DFT results

crystal, space group, case, functional, remark, result, measured
CoRhRuNb, "Pmmm, No. 47", -, r2SCAN, -, DOS within ~0.2 eV of EF 0.809 states/eV per atom; average electron speed at the Fermi level 4.250 10⁵ m/s, -
AlCu, "P3m1, No. 156", keeping the AgAl lattice, optB86b-vdW, -, DOS within ~0.2 eV of EF 0.368 states/eV per atom, -
NbHf4, "P-3m1, No. 164", P = 2 GPa, AM05, -, DOS within ~0.2 eV of EF 0.896 states/eV per atom, -
PtNiGe2, Pmc21, -3% uniaxial strain along [001], PBE, -, DOS within ~0.2 eV of EF 0.345 states/eV per atom; strain energy 5.733 meV atom⁻¹; uniaxial stress (tension positive) -4.130 GPa, -
LaCa2CP, "P4mm, No. 99", (001) in-plane biaxial strain of +0.75%, WC, -, DOS within ~0.2 eV of EF 0.101 states/eV per atom, -
NbPI, "P-6m2, No. 187", -, rSCAN, -, DOS within ~0.2 eV of EF 0.880 states/eV per atom, -
In2PSb, R-3m, "+3% biaxial strain in the (0001) plane, other dimensions held", PBEsol, -, DOS within ~0.2 eV of EF 0.512 states/eV per atom; average electron speed at the Fermi level 7.602 10⁵ m/s; strain energy 16.52 meV atom⁻¹; mean in-plane stress (negative in compression) 3.888 GPa, -
SnTiSe4, -, two-dimensional structure, PBE+SOC, -, DOS within ~0.2 eV of EF 0.204 states/eV per atom, -
CSi3, "R3m, No. 160", -, rVV10, -, DOS within ~0.2 eV of EF 0.176 states/eV per atom; average electron speed at the Fermi level 6.316 10⁵ m/s, -
InB3N3P, P3m1, -, PBE+D3(BJ), -, DOS within ~0.2 eV of EF 0.257 states/eV per atom, -
HgScPd2, "Fm-3m, No. 225", -, PBEsol, -, DOS within ~0.2 eV of EF 0.594 states/eV per atom, -
Nb3Ta2C2N3, "Amm2, No. 38", "(001)-plane biaxial strain: +2%, cell clamped out of plane", r2SCAN, -, DOS within ~0.2 eV of EF 0.504 states/eV per atom; mean in-plane stress (negative in compression) 14.84 GPa, -
WHfN, "P31m, No. 157", (11-20) in-plane biaxial strain of +2.4%, PBE, -, DOS within ~0.2 eV of EF 0.293 states/eV per atom, -
Ni3AgCu2Ge2, Pmm2, -, MS2, -, DOS within ~0.2 eV of EF 0.679 states/eV per atom, -
PdNi, C2/m, -, rSCAN, -, DOS within ~0.2 eV of EF 1.297 states/eV per atom; average electron speed at the Fermi level 2.641 10⁵ m/s; spin polarisation in the vicinity of the Fermi level -80.68 %; highest spin moment of any atom 0.923 Bohr magnetons, -
C11b NbSi2, I4/mmm, -, LDA, -, DOS within ~0.2 eV of EF 0.319 states/eV per atom; average electron speed at the Fermi level 6.662 10⁵ m/s, -
Zr3TaC4, "P-6m2, No. 187", -, revPBE, doubtful, DOS within ~0.2 eV of EF 0.239 states/eV per atom, -
Fe2SSe, "P4/nmm, No. 129", (001) in-plane biaxial strain of +1.5%, rev-vdW-DF2, doubtful, DOS within ~0.2 eV of EF 0.628 states/eV per atom; strain energy 4.405 meV atom⁻¹; mean in-plane stress (negative in compression) 2.768 GPa, -
HfSTe, P3m1, -, LDA (VWN), -, DOS within ~0.2 eV of EF 0.245 states/eV per atom; average electron speed at the Fermi level 4.011 10⁵ m/s, -
D03 GaMn3, -, -, PBE, not the ground state; doubtful, DOS within ~0.2 eV of EF 1.065 states/eV per atom; spin polarisation in the vicinity of the Fermi level -28.53 %, -
LaMnGa2, P4/mmm, +2.4% biaxial strain in the (001) plane, r2SCAN, -, DOS within ~0.2 eV of EF 0.509 states/eV per atom; average electron speed at the Fermi level 4.201 10⁵ m/s; spin polarisation in the vicinity of the Fermi level -19.17 %; highest spin moment of any atom 3.790 Bohr magnetons, -
Ni6GeSi, "P4/mmm, No. 123", (001) in-plane biaxial strain of -2%, PBE, "doubtful: the average over energy may be far from the value at the Fermi level itself, and can even change the other way", DOS within ~0.2 eV of EF 0.448 states/eV per atom, -
CaS3, Pmm2, -, PBEsol, doubtful, DOS within ~0.2 eV of EF 0.150 states/eV per atom; average electron speed at the Fermi level 13.80 10⁵ m/s, -
Ga2CO, "P3m1, No. 156", -, PBE, -, DOS within ~0.2 eV of EF 0.121 states/eV per atom, -
ScTiCu2, Pmm2, -, PW91, -, DOS within ~0.2 eV of EF 0.905 states/eV per atom; average electron speed at the Fermi level 1.989 10⁵ m/s, -
RuZrPb2O6, "R3m, No. 160", keeping the Pb2ZrSnO6 lattice, PBE, -, DOS within ~0.2 eV of EF 0.337 states/eV per atom; spin polarisation in the vicinity of the Fermi level -99.25 %, -
In4As3N, "P-43m, No. 215", -, PBEsol, doubtful, DOS within ~0.2 eV of EF 0.096 states/eV per atom, -
Pb3ScB3, "R3m, No. 160", keeping the ScGa3B3 lattice, LDA, -, DOS within ~0.2 eV of EF 0.641 states/eV per atom, -
AlZr6Sb, "C2/m, No. 12", (001) in-plane biaxial strain of -1%, PBE, -, DOS within ~0.2 eV of EF 1.110 states/eV per atom, -
In4Au, "Ccce, No. 68", (010) in-plane biaxial strain of +2%, LDA, -, DOS within ~0.2 eV of EF 0.397 states/eV per atom, -
AlB2-type chromium diboride, -, P = 16 GPa, PBEsol, -, DOS within ~0.2 eV of EF 0.785 states/eV per atom; average electron speed at the Fermi level 2.825 10⁵ m/s; spin polarisation in the vicinity of the Fermi level 54.39 %; highest spin moment of any atom 0.645 Bohr magnetons, "CrB2 (hexagonal C32 (AlB2-type), P6/mmm) at ambient pressure: ordered moment 0.5 μB (single crystal, for Cr, neutron scattering)"
Ni3CoGeSi3, "Pm, No. 6", -, LDA, -, DOS within ~0.2 eV of EF 0.282 states/eV per atom, -